Formula; Space group; System; Method; Remark; Result; observed
GeSi7C2; Imm2; -; PBEsol; -; density of states within about 0.2 eV of the Fermi level 0.095 states/eV per atom; -
Fe3GaN; Cmcm; -; PBEsol+DMFT; -; "largest lasting moment of a d shell in the paramagnet 1.604 μB; largest instantaneous moment of a d shell 2.237 μB; mass enhancement of the quasiparticles 2.831"; -
BaIrSn; P4/nmm; -; PBEsol; -; calculated band gap 0.0 eV; -
V2CrMn; Fm-3m; -; MACE-MPA-0 (machine-learned potential); -; "longitudinal speed of sound in a polycrystal 7.060 km/s; transverse speed of sound in a polycrystal 3.623 km/s; elastic Debye temperature 524.7 K"; -
B6PN3Sb2; P3m1; -; PET-OMat-S (machine-learned potential); -; "elastic constant C44 40.28 GPa; Poisson's ratio (Hill average) 0.337; longitudinal speed of sound in a polycrystal 6.196 km/s; transverse speed of sound in a polycrystal 3.075 km/s; elastic Debye temperature 464.9 K"; -
Ge4RuP4; P1; -; PBEsol+DMFT; -; calculated band gap 1.2 eV; -
BaTiS3; Pm-3m; -; MACE-MPA-0 (machine-learned potential); -; bulk modulus 66 GPa; BaTiS3 (P63/mmc): bulk modulus 55.4 GPa (powder, synchrotron XRD in a diamond anvil cell)
BaZrO3; I4/mcm; -; GW (G₀W₀@r²SCAN); -; "calculated smallest direct gap 4.954 eV; median energy of the optical transitions 10.07 eV"; BaZrO3 (cubic perovskite, Pm-3m): smallest direct gap 5.3 eV (Γ-Γ)
Sn2Nb2O7; C2/m; -; PBEsol; -; formation energy -2.2 eV/atom; -
MgCdSnPbS4; I-4; -; r2SCAN; -; calculated smallest direct gap 1.228 eV; -
CaPtPd2; P4/mmm; -; r2SCAN; -; formation energy -0.6 eV/atom; -
LiIrSn2O6; R3; at the lattice parameters of LiIrPb2O6; r2SCAN; -; "elastic constant C44 63.85 GPa; Poisson's ratio (Hill average) 0.188; longitudinal speed of sound in a polycrystal 4.854 km/s; transverse speed of sound in a polycrystal 3.009 km/s; elastic Debye temperature 424.8 K"; -
ZrTiIr; Imma; biaxially strained by +0.5% in the (001) plane; r2SCAN; -; volume 18 Å³/atom; -
Na2ScInCl6; R3; uniaxial [1-100] strain of +1.5%; HSE06; -; calculated smallest direct gap 3.684 eV; -
BaAuBiSe3; P21/m; -; PBEsol; -; hole mass (harmonic mean over directions) 1.182 m_e; -
Ag3SO4F; P-43m; -1.2% biaxial strain in the (001) plane; r2SCAN; -; electron effective mass 0.43 m_e; -
orthorhombic SrSnO3; Pnma; -; HSE06; -; "lattice constant a 5.724 Å; lattice constant b 8.073 Å; lattice constant c 5.706 Å; density 6.406 g/cm³; mean distance to the nearest neighbour 2.148 Å; shortest distance from Sn to its first shell of neighbours 2.057 Å"; a = 4.03 Å (perovskite, on the paper's own axes), density 6.434 g/cm³ (perovskite, from unit-cell volume)
VSn3Se8; P-3m1; -2.25% biaxial strain in the (0001) plane; r²SCAN+D3(BJ); -; "density of states within about 0.4 eV of the Fermi level 0.261 states/eV per atom; spin polarisation near the Fermi level 63.33 %; largest spin moment on one atom 1.515 μB"; -
Li3AsO4; P-43n; biaxially strained by +1.5% in the (001) plane; PBEsol; -; electron effective mass 0.57 m_e; -
ZrGeO4; P4/nbm; -; PBEsol; -; volume 10 Å³/atom; ZrGeO4 (I41/a): volume 10.41 Å³/atom (diffraction)
TiSn2NbSe8; P3m1; biaxially strained by -1% in the (0001) plane; vdW-DF-cx; -; calculated band gap 0.0 eV; -
Mg6MnAs2; P-62c; -; MACE-MPA-0 (machine-learned potential); not the ground state; bulk modulus 48 GPa; -
Mg2AgAlS4; Ama2; -; r2SCAN; -; electron effective mass 0.26 m_e; -
SrGaSiH; P3m1; biaxially strained by -1.2% in the (10-10) plane; evGW0@r²SCAN; -; calculated band gap 1.0 eV; -